With r2SCAN+rVV10, we obtain for W2Tc2O13 (P-1, no. 2) a ΔHf of -1.7 eV per atom.
With r2SCAN, we obtain for La2SmInSbAs2 (P4/nmm) an average volume per atom of 30 Å³/atom.
With r2SCAN, we obtain for Ti4Hg4Zn3 (I4/mmm, no. 139) an average volume per atom of 18 Å³/atom.
With r2SCAN+rVV10, we obtain for Zr6TlAl6C9Sb2 (R-3m, no. 166) (treated as non-magnetic) a theoretical VBM–CBM gap of 0.0 eV.
With r2SCAN, we obtain for La8LuSc7SbAsSe12S8Br2 (P1) an average volume per atom of 25 Å³/atom.
With r2SCAN+rVV10, we obtain for the (001) face of Ti16N17 (I4/m, no. 87) a vacuum work function of 3.0 eV.
Calculations on PtS2 (R-3m, no. 166) with HSE06+D3 yield an average volume per atom of 19 Å³/atom. Experimentally, PtS2 (P-3m1) has a volume of 18.26 Å³/atom (diffraction).
With PBE0, we obtain for Na2DyReO6 (P21/c) (remark: 4f moments left out) a total magnetic moment per atom of 0.0 Bohr magnetons per atom.